{"compound": "Rb4Ga4Ge19", "space_group": "P-43n, no. 218", "method": "r2SCAN", "G-modulus [GPa]": 46, "Young's modulus [GPa]": 109}
{"compound": "Ba3Ta2O5N2", "space_group": "Cmc21, no. 36", "method": "r2SCANh", "total magnetic moment per atom [Bohr magnetons per atom]": 0.00}
{"compound": "(111) Li8Cu3HgGe4 surface", "space_group": "P-43m, no. 215", "method": "r2SCAN+rVV10", "surface energy per unit area [J/m2]": 0.91}
{"compound": "Ag5NiCo3MnO10", "space_group": "C2", "method": "r2SCAN+U", "G-modulus [GPa]": 52, "Young's modulus [GPa]": 141}
{"compound": "ScCr(BO3)2", "space_group": "R-3", "method": "HSE06", "remark": "without scattering by spins", "lattice thermal conductivity κ_a at 300 K (Boltzmann transport, HSE06 hybrid functional) [W/(m K)]": 26.90, "lattice thermal conductivity along the b axis at 300 K from the Boltzmann transport equation with HSE06 [W/(m K)]": 26.90, "lattice thermal conductivity along the c axis at 300 K (BTE, HSE06) [W/(m K)]": 21.23, "HSE06-BTE average κ_lat at 300 K with no isotope scattering [W/(m K)]": 25.27, "HSE06 BTE lattice thermal conductivity κ_L in the best-conducting direction at 300 K [W/(m K)]": 26.90}
{"compound": "CsTiMoAsO8", "space_group": "P3, no. 143", "system": "temperature: 300", "method": "Boltzmann equation in PET-MAD, on a structure that the potential relaxed and DFT didn't", "ratio of coherences' conductivity κ_C to total lattice thermal conductivity at 300 K (Boltzmann equation, machine-learned force field) [%]": 32.25, "MLIP-BTE ratio of four-phonon to total scattering for heat-conducting modes at T = 300 K [%]": 19.4, "phonon MFP at 50% of cumulative κ_L at 300 K from the Boltzmann transport equation with an MLIP [nm]": 2.6, "BTE-calculated a-axis lattice thermal conductivity κ_L at T = 300 K using a machine learning potential (MLP) [W/(m K)]": 1.25, "lattice contribution to the thermal conductivity along b at 300 K (Boltzmann transport, ML interatomic potential) [W/(m K)]": 1.25, "c-axis lattice thermal conductivity at 300 K from the Boltzmann transport equation with a machine-learned potential [W/(m K)]": 0.50}
{"compound": "Ba2ZnN2", "space_group": "I4/mmm", "method": "r2SCAN", "formation enthalpy [eV per atom]": -0.61}
{"compound": "LAO (LaAlO3)", "space_group": "Imma, no. 74", "experimental value": "LaAlO3 (amorphous): band gap = 5.6 eV", "method": "r2SCAN", "computed VBM–CBM gap [eV]": 4.23}
{"compound": "aluminum antimonide (AlSb)", "space_group": "Pbam, no. 55", "system": "temperature: 300", "experimental value": "AlSb (zincblende, F-43m): thermal conductivity = 0.56 W/(cm K), or 56 W/(m K) (polycrystal, 300 K, large grain)", "method": "Boltzmann equation in r2SCAN+rVV10", "Tr(κ_L)/3 at 300 K from DFT (r2SCAN) and the Boltzmann transport equation [W/(m K)]": 18.52, "lowest directional κ_L at 300 K (r2SCAN+vdW) [W/(m K)]": 15.3, "κ_L,max/κ_L,min (r2SCAN+vdW, 300 K)": 1.6, "mean relative phonon linewidth at 300 K (dispersion-corrected r2SCAN) [%]": 0.3, "r2SCAN BTE coherent share of κ_lat at 300 K [%]": 0.63}
{"compound": "ZnGaGeN3", "space_group": "C2221, no. 20", "method": "r2SCAN", "G-modulus [GPa]": 107, "Young's modulus [GPa]": 270}
{"compound": "Zn3BeSi2O8", "space_group": "R3, no. 146", "method": "r2SCAN, quasi-harmonic to first order", "r²SCAN linear thermal expansion coefficient α_c at 300 K [ppm/K]": 3.5}
{"compound": "ZnSi7P2", "space_group": "I-4m2, no. 119", "method": "an optimally tuned hybrid (PBE-based)", "tuned fraction of short-range exact exchange [%]": 23.3, "quadratic spread of the Wannier function used to tune the functional [Å²]": 2.01}
{"compound": "NaLi2Al3(N3)3N3", "space_group": "Pmn21, no. 31", "method": "r2SCAN", "ε_elec from r2SCAN": 3.20}
{"compound": "La3Cu3Sb4", "space_group": "I-43d", "system": "temperature: 300, bands: hse06, carriers: electrons, doping: 19", "method": "r2SCAN's bands fitted to HSE06's (with spin-orbit coupling)", "energy gap E_g of the band structure used, at the HSE06+SOC level [eV]": 0.40}
{"compound": "delafossite CoPdO2", "space_group": "R-3m", "method": "r2SCAN", "total magnetic moment per atom [Bohr magnetons per atom]": 0.00}
{"compound": "ScB2C2", "space_group": "P4/mbm", "method": "r2SCAN", "bulk modulus [GPa]": 193}
{"compound": "Na2VO2F", "space_group": "C2/m", "method": "r2SCAN+U", "remark": "the magnetic order is undecided", "total magnetic moment per atom [Bohr magnetons per atom]": 0.00}
{"compound": "Re3CoOs", "space_group": "P21/m, no. 11", "method": "r2SCAN", "remark": "the magnetic order is undecided", "site magnetic moment (max.) [μB]": 0.94, "μ_0M [T]": 0.13, "spin polarization ratio at the Fermi energy (absolute value) [%]": 7, "FM stabilisation energy against the most favourable competing order [meV per magnetic atom]": 2}
{"compound": "Ba4SrSn5O15", "space_group": "P4/mmm, no. 123", "method": "r2SCAN", "G-modulus [GPa]": 102, "Young's modulus [GPa]": 253}
{"compound": "Hf2ZrTaB4", "space_group": "Pm, no. 6", "method": "r2SCAN", "total magnetic moment per atom [Bohr magnetons per atom]": 0.00}
{"compound": "K2Be2Si3O9", "space_group": "P21/c, no. 14", "method": "HSE06", "computed VBM–CBM gap [eV]": 6.67}
{"compound": "BiAsTe3", "space_group": "R3m, no. 160", "system": "temperature: 600, bands: hse06, carriers: holes, doping: 19", "method": "strained cells' stresses (r2SCAN+rVV10)", "longitudinal modulus M passed to AMSET [GPa]": 58}
{"compound": "Pb4Cu2Se3S2", "space_group": "P-3m1, no. 164", "method": "r2SCAN with the gap of HSE06, with independent particles", "extinction coefficient κ of the film at a wavelength of 365 nm": 2.36, "film RI at 365 nm": 3.75}
{"compound": "SrLaNb2O3N3", "space_group": "Pm", "system": "(010) surface", "method": "r2SCAN", "ionization energy [eV]": 3.62}
{"compound": "δ-TaN", "space_group": "Fm-3m", "method": "r2SCAN, from the optical spectrum", "intraband plasma frequency [eV]": 10.99}
{"compound": "AgAsSe", "space_group": "Pna21, no. 33", "method": "r2SCAN", "volume per atom [Å^3/atom]": 26.7}
{"compound": "ZnSi2S", "space_group": "R3m, no. 160", "system": "temperature: 300, mass of: Zn, mass: 28.1", "method": "Boltzmann equation in r2SCAN+rVV10, with Zn's mass set to 28.1", "directionally averaged κ_L at 300 K from the r2SCAN phonon BTE with one element's mass altered [W/(m K)]": 31.11, "phonon thermal conductivity κ_ph in the highest-κ direction at 300 K, from the Boltzmann equation with r2SCAN and a modified mass for one element [W/(m K)]": 32.34, "lowest directional κ_L at 300 K (r2SCAN, phonon BTE, mass of one element altered) [W/(m K)]": 28.64, "ratio of maximum to minimum directional lattice thermal conductivity at 300 K from the Boltzmann transport equation with r2SCAN and an altered atomic mass for one element": 1.13, "direction-averaged κ_L at 300 K without isotope scattering (r2SCAN phonon BTE, modified atomic mass for one element) [W/(m K)]": 32.13, "average phonon linewidth-to-frequency ratio at 300 K from the r2SCAN Boltzmann transport equation with the mass of one element modified [%]": 0.82}
{"compound": "K2Pd", "space_group": "I4/mmm, no. 139", "method": "Boltzmann transport with scattering in proportion to the density of states (r2SCAN's bands fitted to HSE06's, with spin-orbit coupling)", "thermoelectric power of the undoped compound at 600 K, with relaxation time inversely proportional to the density of states [μV/K]": -9, "thermopower at 600 K for electron doping of 10²⁰ cm⁻³ in the DOS scattering model [μV/K]": -11, "thermopower at p = 10²⁰ cm⁻³ and T = 600 K with a scattering rate proportional to the density of states [μV/K]": -7}
{"compound": "MoRe2N", "space_group": "P-6m2, no. 187", "method": "r2SCAN", "bulk modulus [GPa]": 375}
{"compound": "MgMnB2O5", "space_group": "P-1, no. 2", "method": "r2SCAN+U", "site magnetic moment (max.) [μB]": 4.14, "μ_0M [T]": 0.00, "FM stabilisation energy against the most favourable competing order [meV per magnetic atom]": -14}
{"compound": "La3Cu3Bi2Sb2", "space_group": "I213", "system": "(110) surface", "method": "r2SCAN", "surface energy per unit area [J/m2]": 0.97}
{"compound": "SnO", "space_group": "P31c", "experimental value": "SnO (P4/nmm): volume = 17.48 Å³/atom (diffraction)", "method": "r2SCAN+rVV10", "volume per atom [Å^3/atom]": 17.7}